DFT results

cubic NiTiGe (F-43m, #216), cell parameters taken from TiNiSn; PBE; computed minimum direct energy gap: 1.200 eV
Pt (Fm-3m), +2.4% biaxial strain in the (001) plane; MACE-MPA-0 (machine-learned potential); volume per atom: 15.9 Å³ per atom [experimental value: unstrained Pt (Fm-3m): volume = 15.08 Å³/atom (diffraction)]